DFT results

SrGe2P2 in P42mc by hybrid DFT (HSE06) => computed least direct gap 1.23 eV
pyrite-type germania by hybrid DFT (HSE06) => computed least direct gap 3.06 eV; vs experiment: GeO2 (rutile, P42/mnm): band gap 4.68 eV (10 K, optical absorption)
SrPb3Te2I4 in P-3m1 by hybrid DFT (HSE06) => computed least direct gap 1.73 eV
Bi13O20 in R3 by hybrid DFT (HSE06) => computed least direct gap 2.38 eV, computed band gap with spin-orbit coupling 2.40 eV
SrZn3ZrN4 in P42/m by hybrid DFT (HSE06) => computed least direct gap 2.91 eV
CoAlO3 in R-3 by hybrid DFT (HSE06) => computed least direct gap 4.50 eV
lead(II) selenide in Cmcm by hybrid DFT (HSE06) => computed least direct gap 1.33 eV; vs experiment: PbSe (rocksalt, Fm-3m): smallest direct gap 0.29 eV (300 K, direct)
ZnCN2 in I-4m2 by hybrid DFT (HSE06) => computed least direct gap 4.92 eV, density 3.29 g/cm³
Tl2MgSe2 in P-3m1 by DFT (r2SCAN) => computed least direct gap 1.59 eV
Rb2AgBiBr6 in I4/m by hybrid DFT (HSE06) => computed least direct gap 3.38 eV
Ti4O2N3F3 in P1 by hybrid DFT (HSE06) => computed least direct gap 3.19 eV
boron nitride in P63/mmc by hybrid DFT (HSE06) => computed least direct gap 5.48 eV; vs experiment: BN (hexagonal (layered), P63/mmc): smallest direct gap 6.42 eV (film, 300 K, photocurrent excitation spectroscopy)